First-principles data

LaRhPdGa2 (No. 119), substitutional Li impurity at the Pd site (Li_Pd), 1 out of 5
functional: r²SCAN
electronic DOS in a window of about ±0.4 eV centered on the Fermi energy: 0.629 states/eV per atom

Ag2SeO4 (No. 70)
functional: r²SCAN
a: 5.817 Å
cell length b: 11.06 Å
lattice constant c: 12.82 Å
measured: a = 6.053, b = 10.39, c = 13 Å (diffraction, on the paper's own axes)

Pt4NiAl4Co (No. 38)
functional: EAM (force field)
remark: doubtful: it relaxed to a cell whose proportions differ from the given one's by over 8%
elastic Debye temperature θD: 305.8 K

TaN (P-62m)
functional: TM
electronic DOS in a window of about ±0.4 eV centered on the Fermi energy: 0.107 states/eV per atom

Sr3RhN3 (No. 176)
functional: PBEsol
electronic DOS in a window of about ±0.4 eV centered on the Fermi energy: 0.619 states/eV per atom

LiNbO2 (No. 194), substitutional Ag impurity at the Nb site (Ag_Nb), 1 out of 8
functional: SCAN+rVV10
remark: doubtful: it includes the strain energy of another functional's geometry
ΔE_sub: 6.56 eV

wolframite-type GaTaO4 (P2/c), Ni substituting for Ga, 25% Ni
functional: AM05
net spin magnetisation per cell: 1 Bohr magnetons
highest spin magnetic moment among all atomic sites: 0.724 Bohr magnetons

SrIr4Ga2Ge4 (No. 121)
functional: SevenNet-0 (machine-learned potential)
bulk modulus B0: 139 GPa

ordered Ga0.25Al0.75Sb (No. 25), substitutional Te impurity at the Sb site (Te_Sb) (next to 3 Al and 1 Ga), 1 out of 16
functional: SOGGA11
ΔE_sub: 0.12 eV

Ag2Cu3 (P4/mmm), (100) surface, 6.9 Å film
functional: LDA
electronic DOS in a window of about ±0.2 eV centered on the Fermi energy: 0.303 states/eV per atom

Mg5Rh6Si (Cmmm), (010) surface, 12.9 Å film
functional: PBEsol
surface energy γ: 1.63 J/m²

α-SrSiO3 (C2/c), H substituting for O (site 4 of 5), 1 in 18
functional: MACE-MPA-0 (machine-learned potential)
ΔE_sub: 4.90 eV

ordered Hf0.5Zr0.5Fe2 (No. 216), substitutional Ru impurity at the Fe site (Ru_Fe), 1 out of 16
functional: PBEsol
electronic DOS in a window of about ±0.4 eV centered on the Fermi energy: 0.950 states/eV per atom
near-EF spin polarization: -15.49 %
net spin magnetisation per cell: 23.27 Bohr magnetons
highest spin magnetic moment among all atomic sites: 1.807 Bohr magnetons

PtSSe, substitutional Te impurity at the Se site (Te_Se) (site 3 of 4) in a sheet, 1 out of 12
functional: r2SCAN+SOC
remark: doubtful: it includes the strain energy of another functional's geometry
ΔE_sub: 0.23 eV

LaNbO4 (P21), neutral O vacancy (site 1 of 4), 24-atom cell, from the pure elements
functional: r²SCAN
E_f: 5.86 eV

RbSrCl2Br (No. 127)
functional: PBEsol
V/N: 34.4 Å3/atom